Within rSCAN, HfVO4 [P-4m2] (at 20 GPa) is found to have a largest spin moment on one atom of 1.083 μB.

SbFeO3 [P4mm] was studied in rev-vdW-DF2, where its largest spin moment on one atom equals 3.697 μB.

Measurements on Pt3Fe (Pm-3m) find an ordered moment of 3.3 μB (for Fe). Within PBEsol, L12 Pt3Fe [Pm-3m] (remark: not the ground state) is found to have a largest spin moment on one atom of 3.185 μB.

Within PBE+U, PdNiPt2O6 [Cmmm] is found to have a largest spin moment on one atom of 1.800 μB.

Within optB86b-vdW, a 2D slab of CrBr3 (+0.5% in-plane biaxial strain) is found to have a largest spin moment on one atom of 2.964 μB, an energy relative to the unstrained cell of 0.066 meV/atom and a mean in-plane stress, positive in tension of 0.215 N/m.

In2MnSnTe4 [I-42m] ((001) biaxial strain, ε = +1.6%) was studied in LDA, where its largest spin moment on one atom equals 3.946 μB.

Ba2TiRuO6 [P4/mmm] (-0.5% biaxial strain in the (001) plane) was studied in WC (remark: doubtful), where its largest spin moment on one atom equals 0.000 μB.

Within SCAN, Cu2CoSnS4 [Fmm2] is found to have a largest spin moment on one atom of 2.214 μB.

Rb3Mn2CoF9 [P63/mmc] was studied in PBE+U, where its largest spin moment on one atom equals 4.650 μB.

Experiment gives Sr2Fe2O5 (Pnma) an ordered moment of 4.5 μB (for Fe, 77 K). Within PBE+U, Sr2Fe2O5 [Cc] is found to have a largest spin moment on one atom of 4.210 μB.

Within PBE, CaNi3Ge7 [R-3c] is found to have a largest spin moment on one atom of 0.000 μB.

As measured, unstrained AgCrSe2 (layered R3m, ordered Ag) has an ordered moment of 2.58 μB (for Cr, 1.5 K, neutron powder diffraction). Within PBE0, AgCrSe2 [R3m] (+1% biaxial strain in the (0001) plane, other dimensions held) is found to have a largest spin moment on one atom of 3.046 μB.

Experiment gives NiTiO3 (R-3) an ordered moment of 2.25 μB (powder, for Ni, neutron diffraction). LiNbO3-type NiTiO3 was studied in vdW-DF-C09, where its largest spin moment on one atom equals 1.331 μB.

RbCd3CoF9 [Cc] was studied in PBE+U, where its largest spin moment on one atom equals 2.800 μB.

Within LDA, HgMnSSe [Cm] ((001) biaxial strain, ε = +4.5%) is found to have a largest spin moment on one atom of 4.031 μB.

Within PBE+U, Na3Ba2VO6 [Fddd] is found to have a largest spin moment on one atom of 0.000 μB.

Measurements on unstrained CoAl2O4 (spinel, Fd-3m) find an ordered moment of 1.9 μB (for Co, 3 K, neutron powder diffraction). Within r²SCAN, CoAl2O4 [Fd-3m] (uniaxially strained by -3.6% along [110]) is found to have a largest spin moment on one atom of 2.516 μB.

EuRhBC [P41] was studied in PBE+U, where its largest spin moment on one atom equals 6.650 μB.

Mg5Fe2Ge5 [Cmcm] was studied in PBE, where its largest spin moment on one atom equals 1.820 μB.

Within r²SCAN+rVV10, MgNiO2 [C2/m] ((001) biaxial strain, ε = +0.75%) is found to have a largest spin moment on one atom of 1.668 μB.

BaMnAsBi [I4/mmm] was studied in PBE, where its largest spin moment on one atom equals 3.744 μB.

LiCoO2 [P4/mmm] was studied in HSE06, where its largest spin moment on one atom equals 3.171 μB.

Within r²SCAN, Re2MnO6 [P42/mnm] is found to have a largest spin moment on one atom of 4.400 μB.

La2VFeO6 [P21/c] was studied in PBE+U, where its largest spin moment on one atom equals 4.260 μB.

When MnS (α, Fm-3m) at ambient pressure is measured, the ordered moment is 5 μB (for Mn, 4.2 K). Within HSE06, MnS [P63/mmc] (at 20 GPa) is found to have a largest spin moment on one atom of 3.631 μB.

Within PBE, Zr4CrGa3 [I4/mcm] is found to have a largest spin moment on one atom of 2.680 μB.

Within HSEsol, VSn2S5Se [P3m1] (uniaxially strained by -0.8% along [1-100]) is found to have a largest spin moment on one atom of 1.456 μB.

In experiments on InCrO3 (Pnma), the ordered moment is 2.5 μB (for Cr, at 1.5 K, by neutron diffraction, on a polycrystal). InCrO3 [R3c] ((10-10) biaxial strain, ε = -2%) was studied in PBE, where its largest spin moment on one atom equals 2.384 μB, its energy relative to the unstrained cell equals 8.245 meV/atom and its mean in-plane stress, positive in tension equals -5.544 GPa.

Within HSEsol, In2VCS [P-6m2] is found to have a largest spin moment on one atom of 1.112 μB.

Within HSE06, a sheet of VSe2 (remark: doubtful) is found to have a largest spin moment on one atom of 1.385 μB.

LiLaRu2O6 [P4/mmm] was studied in HSE06, where its largest spin moment on one atom equals 1.390 μB.

Pb2SnV6O18 [R3m] was studied in PBE+U, where its largest spin moment on one atom equals 0.000 μB.